Simulation summary

Calculations on In$_2$STe$_2$ (I4$_1$md) with LDA yield a cell volume per atom of 38.7 Å3/atom.
Calculations on Ag2SiS3 (P21/c) with SevenNet-0 (machine-learned potential) yield a cell volume per atom of 22.5 Å3/atom.
With OFR2, we obtain for Ca$_2$MgTeO$_6$ (C2/m) a cell volume per atom of 11.7 Å3/atom.
With AM05, we obtain for tetragonal WO$_3$ (P4/ncc) (+1.5% uniaxial strain parallel to [110]) a cell volume per atom of 13.9 Å3/atom. Experiment gives unstrained WO3 (P4/ncc) a volume of 13.74 Å³/atom (diffraction).
Calculations on In$_5$GaAs$_2$Sb$_4$ (C2) with PET-OMAD-S (machine-learned potential) yield a cell volume per atom of 31.3 Å3/atom.
Calculations on ordered TiSi$_{0.75}$Ge$_{0.25}$ (Cm) with r²SCAN yield a cell volume per atom of 15.0 Å3/atom.
Calculations on Cs$_3$As (Fm-3m) with PBEsol0 yield a cell volume per atom of 40.8 Å3/atom. Experimentally, Cs3As (P63cm) has a volume of 46.77 Å³/atom (293 K, diffraction).
With GGA-PBEsol, we obtain for Mg2BiAsO6 (Cmcm) a cell volume per atom of 13.1 Å3/atom.